Calculated properties

PET-OMat-S (machine-learned potential) run on Ga5AlN6 (R3) finished: shear modulus (Hill average) = 114.9 GPa, Young's modulus (Hill average) = 281.7 GPa, elastic constant C11 = 336.9 GPa, elastic constant C12 = 105.9 GPa, elastic constant C13 = 73.04 GPa, elastic constant C33 = 366.5 GPa
EAM (force field) run on Fe-Co-Pt-Ni compound Fe₄CoPtNi₂ (P4/mmm) (remark: doubtful: it relaxed to a cell whose proportions differ from the given one's by over 8%) finished: shear modulus (Hill average) = 64.58 GPa, Young's modulus (Hill average) = 173.7 GPa, elastic constant C11 = 317.0 GPa, elastic constant C12 = 71.64 GPa, elastic constant C13 = 171.4 GPa, elastic constant C33 = 218.8 GPa
DFT (LDA) run on trigonal Te (remark: doubtful) finished: shear modulus (Hill average) = 25.73 GPa, Young's modulus (Hill average) = 63.95 GPa, elastic constant C11 = 61.25 GPa, elastic constant C12 = 15.54 GPa, elastic constant C13 = 37.92 GPa, elastic constant C33 = 95.20 GPa [expt.: shear modulus 16.7 GPa (polycrystal, 298 K), Young's modulus 41 GPa, C11 33 GPa, C12 8.6 GPa (trigonal, adiabatic), C13 24.9 GPa (single crystal), C33 70.8 GPa (trigonal, single crystal, 298 K)]
optB88-vdW run on SrSnO₂ (strontium tin oxide) (P4mm) (remark: doubtful: the cell is unstable against strain in DFT) finished: shear modulus (Hill average) = 19.95 GPa, Young's modulus (Hill average) = 51.44 GPa, elastic constant C11 = 94.32 GPa, elastic constant C12 = 71.64 GPa, elastic constant C13 = 34.95 GPa, elastic constant C33 = 27.38 GPa